Calculated properties

Formula & Space group & Functional & Cell volume per atom [Å3/atom] & measured \\
\hline
ordered Ta$_3$In$_{0.5}$Ga$_{0.5}$ & Pm$\bar{3}$ & r2SCAN & 17.9 & - \\
Cs3TaS4 & P213 & r2SCAN+rVV10 & 35.9 & Cs3TaS4 (Pnma): volume = 35.46 Å³/atom (153 K, diffraction) \\